formula, symmetry, theory, result, experiment
SrCaSeS, "R3m, rhombohedral", r²SCAN+rVV10 shifted to the HSE06 gap, absorption threshold for vertical transitions at α = 1 μm⁻¹ 3.85 eV; calculated absorption edge offset above E_g 0.75 eV; absorption threshold for vertical transitions at α = 10 μm⁻¹ 3.99 eV; absorption coefficient at 589 nm from direct transitions 0.00 per μm; ideal PCE at 0.5 μm absorber thickness (direct transitions only) 0.1 %, -
NaInGe, "F-43m, cubic", DFT (r2SCAN), In 5s contribution to N(E_F) in states per eV per In atom 0.00; In 5p contribution to N(E_F) in states per eV per In atom 0.005; Ge 4s contribution to N(E_F) in states per eV per Ge atom 0.00; Ge 4p contribution to N(E_F) in states per eV per Ge atom 0.027, -
CeMnAsO, "P4/nmm, tetragonal", DFT (r2SCAN), m_n* parallel to the (001) plane 3.0 m₀; m_e*[001] 11 m₀, -
TlSbP2S6, "P2_1, monoclinic", hybrid DFT (HSE06), calculated minimum direct band gap 2.68 eV; calculated band gap including spin-orbit coupling 2.55 eV; calculated SOC-corrected minimum direct gap 2.61 eV, "band gap = 2.34 eV (powder, diffuse reflectance)"
SrMnAsO6, P312, r²SCAN+U, average volume per atom 12.6 A^3/atom, -
Ti4Fe3Ru, "P4/mmm, tetragonal", DFT (r2SCAN), first-neighbor distance r(Ti–Fe) 2.56 angstrom; first-neighbor distance r(Ti–Ru) 2.62 angstrom, -
Li4Mn3HfS8, R-3m, DFT (r2SCAN), density of states at the Fermi level 0.32 per eV per atom, -
Cs2PoF7, C2/c, DFT (r2SCAN), average partial charge on cesium by Bader partitioning 0.94 e; average partial charge on polonium by Bader partitioning 3.05 e; average partial charge on fluorine by Bader partitioning -0.70 e, -
Cs2NaCuCl6, "Fm-3m, cubic", r²SCAN+rVV10, magnetic ordering temperature in the mean-field approximation 45 K; asymptotic Curie temperature -134 K; magnon bandwidth W 23 meV; highest magnon speed 18 km s⁻¹, -
cobalt arsenate, "I-4, tetragonal", r²SCAN+U, energy above hull (E_hull) 13 meV atom⁻¹; ρ 5.12 g/cm³, "Co3(AsO4)2 (P21/c): density = 5.2 g/cm³ (single crystal, X-ray density, X-ray diffraction)"
Nb5Pt, Cmmm, DFT (r2SCAN), first-neighbor distance r(Nb–Nb) 2.82 angstrom; first-neighbor distance r(Nb–Pt) 2.82 angstrom, -
L12 PuPd3, -, DFT (r2SCAN), imaginary part of the interband dielectric function at 0.5 eV 12; imaginary part of the interband dielectric function at 0.75 eV 7.3; imaginary part of the interband dielectric function at 1 eV 9.3; imaginary part of the interband dielectric function at 1.25 eV 6.8; imaginary part of the interband dielectric function at 1.5 eV 4.6; imaginary part of the interband dielectric function at 2 eV 10, -
CaFeV(P2O7)2, "P1, triclinic", r²SCAN+U shifted to the HSE06 gap, calculated absorption edge offset above E_g 0.02 eV; absorption threshold for vertical transitions at α = 10 μm⁻¹ 4.34 eV; absorption coefficient at 589 nm from direct transitions 0.00 per μm; ideal PCE at 0.5 μm absorber thickness (direct transitions only) 7.7 %, -
CoIrZnGe, "F-43m, cubic", DFT (r2SCAN), average partial charge on cobalt by Bader partitioning 0.17 e; average partial charge on iridium by Bader partitioning -1.09 e; average partial charge on zinc by Bader partitioning 0.52 e; average partial charge on germanium by Bader partitioning 0.40 e, -
CaAgSn2Te4, "P2/m, monoclinic", r²SCAN+rVV10, "plasma energy 2.56 eV; Fermi velocity v_F (rms) 5.74 ×10⁵ m/s; ρλ 46.3 ×10⁻¹⁶ Ω m²; lowest plasma frequency ω_p 2.24 eV; ω_p,max 2.81 eV; ρλ along the most favorable axis 41.2 ×10⁻¹⁶ Ω m²", -
MgPd4Ga3, "R-3m, rhombohedral", DFT (r2SCAN), stiffness coefficient c11 213 GPa; stiffness coefficient c12 119 GPa; stiffness coefficient c13 96.5 GPa; stiffness coefficient c33 215 GPa; stiffness coefficient c44 31.5 GPa; stiffness coefficient c14 -13.0 GPa, -